Simulation summary

1. BaZn3Si (I4mm): MS0 density of states within about 0.2 eV of the Fermi energy 0.378 states/eV per atom
2. Al2SeS (R3m), on the lattice of In2SeS: HSE06 calculated band gap Eg 0.51 eV
3. Li2Tl2STe3 (C2), +1% biaxial strain in the (001) plane, other dimensions held: LDA calculated direct gap Eg,dir 0.550 eV
4. InS (indium monosulfide) (Pnnm), +1% biaxial strain in the (100) plane: PBEsol (remark: without LO-TO splitting) ω_max(Γ) 313 cm⁻¹ [experiment: unstrained InS (Pnnm): highest zone-centre phonon 317.6 cm⁻¹ (single crystal, 300 K, Raman scattering)]
5. Cd2Zn4Se3Te3 (P3m1): LDA (remark: doubtful: it includes the strain energy of another functional's geometry) formation energy from the elements -0.43 eV atom⁻¹
6. LuSbO4 (P2_1/c): r2SCAN minimum optical phonon frequency ω_min at the Γ point (imaginary modes negative) 73.83 cm⁻¹, average electronic part of the relative permittivity 4.008, n_avg (long-wavelength limit, mean over directions) 2.002
7. rocksalt cadmium sulphide, +1.5% uniaxial strain along [001]: PBEsol+D3(BJ) E_strained − E_unstrained 1.606 meV atom⁻¹, uniaxial stress (tension positive) 1.872 GPa
8. B8 aluminum arsenide: HSE06 density of states within about 0.2 eV of the Fermi energy 0.141 states/eV per atom